First-principles data

WSb<sub>2</sub>O<sub>7</sub> (space group Pc)
functional: HSE
theoretical E<sub>g</sub>: 2.63 eV

O1-NiO<sub>2</sub>
functional: HSE
theoretical E<sub>g</sub>: 2.48 eV

Ba(N<sub>3</sub>)Cl (space group P2<sub>1</sub>/m)
functional: HSE
theoretical E<sub>g</sub>: 5.41 eV

Ba2CdAs2 (space group Cmc21), start: r²SCAN
functional: GW (G₀W₀@r2SCAN)
theoretical E<sub>g</sub>: 1.17 eV

CsN<sub>3</sub>·H<sub>2</sub>O (space group Pnma)
functional: r²SCAN
theoretical E<sub>g</sub>: 4.77 eV

Ac<sub>2</sub>ThO<sub>4</sub>Te (space group P4/mmm)
functional: an optimally tuned hybrid with spin-orbit coupling
theoretical E<sub>g</sub>: 3.32 eV

TaO<sub>2</sub>F (space group P3<sub>1</sub>21)
functional: HSE
theoretical E<sub>g</sub>: 4.69 eV
expt.: TaO2F (perovskite-type with empty A site, Pm-3m): band gap = 4.1 eV (powder, diffuse reflectance)

empressite (AgTe)
functional: r2SCAN+rVV10
theoretical E<sub>g</sub>: 0.55 eV
expt.: band gap = 0.73 eV (orthorhombic)

Ca<sub>2</sub>Pt (space group Pnma)
functional: r²SCAN
theoretical E<sub>g</sub>: 0.00 eV

KGaH<sub>3</sub> (space group P-1)
functional: r2SCAN+rVV10
theoretical E<sub>g</sub>: 3.88 eV

Mg<sub>3</sub>Co(CN)<sub>3</sub> (space group P6<sub>3</sub>/m)
functional: HSE
theoretical E<sub>g</sub>: 1.04 eV

KAuI<sub>2</sub> (space group I-42m)
functional: HSE
theoretical E<sub>g</sub>: 3.03 eV